Simulation summary

Co2PtNi [Amm2] by SevenNet-l3i5 (machine-learned potential) => mean atomic volume 12.2 Å³/atom
Ta4ReTe10 [Cm], -2% biaxial strain in the (001) plane by rVV10 => mean atomic volume 27.2 Å³/atom
Fr2NiF6 [Fm-3m], +1.5% biaxial strain in the (001) plane by r2SCAN meta-GGA => mean atomic volume 21.0 Å³/atom
Ga2B4As3Sb3 [P3m1] by GGA-PBEsol => mean atomic volume 18.7 Å³/atom
VZnGa2 [I-4m2] by vdW-DF3-opt2 => mean atomic volume 14.3 Å³/atom
cubic CsPbCl3 by SCAN => mean atomic volume 36.0 Å³/atom [measured: volume = 35.22 Å³/atom (diffraction)]
Tl2SnH5F [I4mm] by r2SCAN meta-GGA => mean atomic volume 16.2 Å³/atom
Co4PtNi3 [C2/m], -2.25% biaxial strain in the (100) plane by EAM (force field) => mean atomic volume 11.0 Å³/atom
InBiS2 [R-3m] by optPBE-vdW => mean atomic volume 26.7 Å³/atom
FrAgSnCl2F4 [C2], +0.8% biaxial strain in the (001) plane by GGA-PBEsol => mean atomic volume 25.5 Å³/atom
hexagonal La2O3 [P-3m1], -2% uniaxial strain along [11-20] by LAK => mean atomic volume 17.0 Å³/atom [measured: unstrained La2O3 (Ia-3): volume = 18.62 Å³/atom (diffraction)]
KIF [I4/mmm] by HSE06 hybrid DFT => mean atomic volume 28.5 Å³/atom
Ga2S3 [Cm] by r2SCAN meta-GGA => mean atomic volume 24.1 Å³/atom [measured: Ga2S3 (Cc): volume = 21.34 Å³/atom (294 K, diffraction)]
Hf2Nb3CrN6 [P3m1] by GGA-PBEsol => mean atomic volume 10.4 Å³/atom
Mg7Se5Te2 [R3m] by r2SCAN meta-GGA => mean atomic volume 28.2 Å³/atom
Se [R-3], at 1.5 GPa by r2SCAN+rVV10 => mean atomic volume 25.1 Å³/atom [measured: Se (R-3) at ambient pressure: volume = 27.51 Å³/atom (diffraction)]